| compound | space group | case | theory | remark | result | measured |
|---|---|---|---|---|---|---|
| Ba2CaRuO6 | Fm-3m | (110) surface, 5.9 Å film | hybrid DFT (HSE06) | not the ground state; doubtful: it includes the strain energy of another functional's geometry | surface formation energy 0.70 J/m2 | - |
| BaPd2SnSb | P21/m | - | DFT-PBEsol | without LO-TO splitting | highest phonon wavenumber at q = 0 (without LO–TO splitting) 177 cm-1 | - |
| lanthanum tin iodide (La2SnI2) | R-3m, rhombohedral | point defect Sr_La, 1 in 14 | optPBE-vdW | doubtful: it includes the strain energy of another functional's geometry | substitution energy 0.41 eV | - |
| Pb3SeTe2 | C2/c, monoclinic | (010) facet, 13.4 Å film | DFT-PBEsol | - | E_vac − E_VBM 4.72 eV | - |
| Sr3SiO | Pnma | Sn substituting for Si, 1 in 8 | hybrid DFT (HSE06) | - | theoretical maximum bandgap in the neighbourhood of the Fermi energy 0.773 eV; theoretical electronic gap between occupied and empty levels 0.773 eV | undoped Sr3SiO (Pnma): band gap 0.84 eV (powder, diffuse reflectance) |
| Mg4NiAu2 intermetallic | R-3m, rhombohedral | (10-10) facet, 3.9 Å film | rMS-RPBEl | - | electronic DOS in a window of about ±0.2 eV centered on the Fermi energy 0.453 states/eV per atom | - |
| Ru4Rh3 intermetallic | P6_3/m, hexagonal | (0001) facet, 6.4 Å film | DFT-PBEsol | - | electronic DOS in a window of about ±0.2 eV centered on the Fermi energy 1.625 states/eV per atom | - |
| Y6SiTe3S2 | C2/m | neutral Si-on-Te antisite (site 2 of 2), 36-atom cell, from the pure elements | r2SCAN+SOC | doubtful: it includes the strain energy of another functional's geometry | E_f 1.53 eV | - |
| Co5Ni2Al5 intermetallic | C2, monoclinic | neutral point defect Co_Al (next to 8 Al, 2 Co and 2 Ni), 36-atom cell | DFT (r2SCAN) | - | electronic DOS in a window of about ±0.4 eV centered on the Fermi energy 0.728 states/eV per atom; spin polarization around the Fermi energy -52.36 %; total magnetization of the cell 25 μ_B; largest single-site spin moment (m_max) 1.828 μ_B | - |
| Pt2B | Pnnm | (010) surface, 5.6 Å film | DFT-PBEsol | doubtful | electronic DOS in a window of about ±0.2 eV centered on the Fermi energy 0.512 states/eV per atom | - |
| NiSnO3 | R-3 | - | SOGGA | - | largest single-site spin moment (m_max) 1.560 μ_B | - |
| TaIr5 intermetallic | Cmmm, orthorhombic | (010) facet, 17.4 Å film | hybrid DFT (HSE06) | - | theoretical band gap 0.00 eV | - |
| LaZnGa3 intermetallic | I4mm, tetragonal | - | DFT (r2SCAN) | - | electronic DOS in a window of about ±0.4 eV centered on the Fermi energy 0.245 states/eV per atom | - |
| potassium calcium bismuth oxide (KCa2BiO5) | Immm, orthorhombic | - | hybrid DFT (HSE06) | - | theoretical band gap 2.99 eV | - |
| FeSi-type AlPd | - | point defect Ga_Al, 1 in 16 | DFT-PBEsol | - | electronic DOS in a window of about ±0.4 eV centered on the Fermi energy 0.273 states/eV per atom | - |
| BaAg5Zn2 | Immm | - | PET-OMat-S (machine-learned potential) | - | formation enthalpy -0.12 eV/atom | - |
| hafnium nickel arsenide (HfNi7As2) | I4/mmm, tetragonal | (100) facet, 3.7 Å film | DFT (LDA) | - | electronic DOS in a window of about ±0.2 eV centered on the Fermi energy 0.449 states/eV per atom | - |
| manganese gold selenide (MnAuSe4) | P2/m, monoclinic | point defect Cd_Mn, 12.5% Cd | PBEsol+DMFT | - | largest lasting magnetic moment of any d shell in the paramagnetic regime 2.613 μ_B; largest equal-time local magnetic moment of any d shell 2.958 μ_B | - |
| mitrofanovite Pt3Te4 | - | point defect Ti_Pt (next to 6 Te), 1 in 12 | DFT-PBEsol | - | substitution energy 0.22 eV | - |
| calcium silver sulfide (CaAg2S2) | P-3m1, trigonal | - | GW (G0W0@r2SCAN) | - | theoretical minimum vertical band gap 1.743 eV | - |
| CuLi5Sb2S8 | P1, triclinic | - | DFT (r2SCAN) | doubtful | CBM effective mass 0.81 mₑ | - |
| lithium calcium magnesium chloride (Li2CaMgCl6) | R3, rhombohedral | point defect Sc_Ca, 1 in 4 | DFT (r2SCAN) | - | total magnetization of the cell 1 μ_B; largest single-site spin moment (m_max) 0.729 μ_B | - |
| Sr2Ag2Zn intermetallic | C2/m, monoclinic | - | DFT (r2SCAN) | - | cell volume per atom 27.1 Å3/atom | - |
| Cu6InGa intermetallic | P-6m2, hexagonal | point defect Li_Cu (site 1 of 2), 1 in 36 | hybrid DFT (HSE06) | - | electronic DOS in a window of about ±0.4 eV centered on the Fermi energy 0.238 states/eV per atom | - |
| AlV4C2P | P-6m2, hexagonal | (11-20) facet, 5.9 Å film | DFT (r2SCAN) | - | work function φ 4.16 eV | - |
| Cr3Pd intermetallic | Pm-3n, cubic | - | DFT (r2SCAN) | - | formation enthalpy 0.47 eV/atom | - |
| RhPd4 intermetallic | R-3m, rhombohedral | (10-11) facet, 7.1 Å film | GAM | doubtful: it includes the strain energy of another functional's geometry | surface formation energy 1.39 J/m2 | - |
| Zr2Co2Sn intermetallic | P4/mbm, tetragonal | (100) facet, 10.6 Å film | DFT (r2SCAN) | - | electronic DOS in a window of about ±0.2 eV centered on the Fermi energy 0.669 states/eV per atom | - |
| Mo2S3Se | R3m, rhombohedral | - | r2SCAN+D3(BJ) | - | theoretical maximum bandgap in the neighbourhood of the Fermi energy 0.221 eV; theoretical electronic gap between occupied and empty levels 0.221 eV | Mo2S3Se (alloy, P63/mmc): optical gap 1.79 eV (1 layer, photoluminescence) |
| Ge9Si5 | Cm, monoclinic | point defect Sb_Ge (site 2 of 9), 1 in 27 | DFT (r2SCAN) | - | substitution energy 1.22 eV | - |
| AgCa2O6At | R3, rhombohedral | neutral point defect Vac_Ag, 40-atom cell, from the pure elements | r2SCAN+rVV10 | - | E_f 1.65 eV | - |
| In5PAs4 | Imm2, orthorhombic | (100) facet, 6.4 Å film | DFT-PBEsol | - | theoretical band gap 0.37 eV | - |